Calculations on Ba2 O3 Sr1 in Immm with WC yield a V/N of 19.6 A^3/atom.
Calculations on Pd1 Pt1 Si4 in P4/mmm (at 10 gigapascals) with r²SCAN+SOC yield a V/N of 15.0 A^3/atom.
Calculations on ordered Si0.5Sn0.5 in Imm2 (-4.5% [001] uniaxial strain) with GGA-PBEsol yield a V/N of 27.7 A^3/atom.
Calculations on ordered Cd0.4Hg0.6S0.6Se0.4 in Imm2 (+1.2% biaxial strain parallel to (001)) with HSE12s yield a V/N of 27.2 A^3/atom.
Calculations on Cu2 Y1 Zn3 in P6/mmm with r²SCAN yield a V/N of 15.6 A^3/atom.
Calculations on C2 P1 Zr3 in P63/mmc with PET-MAD-S 1.6 (machine-learned potential) yield a V/N of 14.9 A^3/atom.
With SG4, we obtain for Al3 As2 B1 N2 in Cm a V/N of 13.8 A^3/atom.
With r²SCAN, we obtain for Ca1 Ga2 Ni1 Rh1 in I-4m2 a V/N of 17.3 A^3/atom.
Calculations on As3 B2 Ga2 Sb1 in R3m with r²SCAN yield a V/N of 19.3 A^3/atom.
Calculations on Cl3 H4 N1 Pb1 in R3 (at 8 gigapascals) with GGA-PBEsol yield a V/N of 15.8 A^3/atom.
With r²SCAN-L, we obtain for ordered BeSiP0.5As1.5 in C2 a V/N of 18.3 A^3/atom.
Calculations on Ba2 La2 O2 S2 Se1 in C2/m with DFT-LDA yield a V/N of 24.9 A^3/atom.
With PET-OMAD-S+D3(BJ) (machine-learned potential), we obtain for ordered Zr0.75Ti0.25S2 in R-3m (at 8 gigapascals) a V/N of 17.8 A^3/atom.
With WC, we obtain for ordered Cd0.25Zn0.75Se0.75Te0.25 in P3m1 (+0.75% [11-20] uniaxial strain) a V/N of 25.0 A^3/atom.
Calculations on Cd2Hg2ZnSe5 in R3m with PET-OMat-S (machine-learned potential) yield a V/N of 29.0 A^3/atom.
With HSE, we obtain for ordered YCoSi0.5Ge0.5 in Imma a V/N of 17.7 A^3/atom.
With r²SCAN, we obtain for Co2 Y3 Zn1 in P4/mmm a V/N of 20.7 A^3/atom.
With rev-vdW-DF2, we obtain for Hf3 Se5 Te1 in P31m a V/N of 26.4 A^3/atom.
With GGA-PBEsol, we obtain for ordered Al0.25Ga0.75N in Amm2 a V/N of 11.6 A^3/atom.
With GGA-PBEsol, we obtain for Al1 B2 Ga1 In1 N5 in Cm (-1.6% biaxial strain parallel to (001)) a V/N of 9.2 A^3/atom.
Calculations on InGaN2 in R3m with HSE yield a V/N of 13.4 A^3/atom.
With PET-OMAD-S (machine-learned potential), we obtain for YLuPAsO8 in I-4m2 a V/N of 12.4 A^3/atom.
Calculations on Zr3SnO in Pm-3m with GGA-PBEsol yield a V/N of 17.7 A^3/atom.
With MS2, we obtain for rock-salt cadmium monoxide (-2.25% biaxial strain parallel to (110)) a V/N of 12.7 A^3/atom. Experiment gives unstrained CdO (Fm-3m) a volume of 12.94 Å³/atom (diffraction).